Simulation summary

| formula | space group | system | method | remark | result | expt. |
|---|---|---|---|---|---|---|
| BaCdCu2P2 | P-3m1 | - | HSE | - | mean atomic volume 20 Å³ per atom | - |
| Mg2AuRh | P4/mmm | - | optB88-vdW | doubtful | average Fermi velocity 5.852 10⁵ m/s | - |
| Sc2C | Fd-3m | - | MS-PBEl | - | mean atomic volume 18 Å³ per atom | - |
| PbN3Cl | P21/m | - | SG4 | doubtful | electron effective mass 0.73 m₀ | - |
| PbCd2ZnSe4 | Pm | +2.4% biaxial strain in the (001) plane, other dimensions held | SevenNet-0 (machine-learned potential) | - | lowest zone-center optical phonon frequency (negative if imaginary) 23.94 cm-1 | - |
| Sr3Ca3Ag4Zn2 | C2/m | - | BEEF-vdW | doubtful: it includes the strain energy of another functional's geometry | ΔHf -0.3 eV atom⁻¹ | - |
| NaGaS2 | I-42d | on the lattice of AgGaS2 | GGA-PBEsol | - | lowest zone-center optical phonon frequency (negative if imaginary) 16.92 cm-1; orientationally averaged electronic relative permittivity εr,∞ 4.654; directionally averaged long-wavelength refractive index 2.157; double refraction (ne − no) 0.129 | - |
| Ba2Mn4Pb3Ge | Amm2 | - | MACE-MPA-0 (machine-learned potential) | not the ground state; doubtful: the cell and its end members may not have kept one structure | mixing energy relative to BaMn2Ge2 and BaMn2Pb2 in the I4/mmm structure -10.81 meV atom⁻¹ | - |
| SnGe2As3 | Cm | - | optB88-vdW | doubtful: the gap is so narrow that the bands may be crossed or inverted | calculated VBM–CBM gap 0.1 eV | - |
| YAgCu | I4mm | - | HSE12s | - | calculated VBM–CBM gap 0.0 eV | - |
| TiFeNiSi2 | I-4m2 | - | HSE | - | C33 366.2 GPa; C44 88.66 GPa; Hill-averaged Poisson ratio 0.285; vL (polycrystal) 7.533 km s⁻¹; polycrystalline transverse sound velocity 4.133 km s⁻¹; Debye temperature ΘD from the average sound velocity 589.6 K | - |
| K2PtSe2 | Immm | +1.5% shear strain between [100] and [010] | r²SCAN | without LO-TO splitting | highest optical phonon frequency at Γ 215 cm-1 | - |
| GeS2 | I-42d | +1.2% biaxial strain in the (110) plane | HISS | without LO-TO splitting | highest optical phonon frequency at Γ 427 cm-1 | - |
| Zr3NiO | Cmcm | +2% biaxial strain in the (001) plane, other dimensions held | r²SCAN | without LO-TO splitting | highest optical phonon frequency at Γ 383 cm-1 | - |
| FePtSi2 | P4/mmm | - | LDA | - | calculated VBM–CBM gap 0.0 eV | - |
| Ge2Bi2Te5 | R3m | - | rVV10 | - | lowest zone-center optical phonon frequency (negative if imaginary) 22.76 cm-1 | - |
| Cd2Pb2SeTe3 | R3m | - | HSE | - | electron effective mass 0.61 m₀ | - |
| HfZrO4 | P-4m2 | 1 + 1 superlattice | r²SCAN | - | crystallographic density Dx 8.249 g/cm³; ⟨dNN⟩ 2.067 Å; lattice constant a 3.589 Å; c-axis length 5.215 Å; mean interatomic distance between hafnium and its 4 nearest neighbouring atoms 2.063 Å; mean interatomic distance between zirconium and its 4 nearest neighbouring atoms 2.070 Å | - |
| Al4P2AsSb | Pmm2 | - | PET-MAD-S 1.6+D3(BJ) (machine-learned potential) | - | polycrystalline transverse sound velocity 3.423 km s⁻¹; Debye temperature ΘD from the average sound velocity 399.4 K | - |
| 2H-WS2 | - | -3% uniaxial strain along [1-100] | HSE06+D3(BJ) | - | calculated minimum direct band gap 2.418 eV | unstrained WS2 (P63/mmc): smallest direct gap 1.97 eV (spectroscopic ellipsometry) |
| KRbSnCl6 | P3m1 | - | GGA-PBEsol | - | mean atomic volume 29 Å³ per atom | - |
| MgCdIn4O8 | F-43m | - | GGA-PBEsol | - | electron effective mass 0.20 m₀ | - |
| Ti3W5 | Cmmm | - | AM05 | - | mean atomic volume 15 Å³ per atom | - |
| Ca4As2HI | R-3m | - | r²SCAN | - | crystallographic density Dx 3.411 g/cm³; ⟨dNN⟩ 2.939 Å; lattice constant a 4.348 Å; c-axis length 39.09 Å; ⟨dNN⟩ (As site, 6-fold coordination) 2.893 Å | - |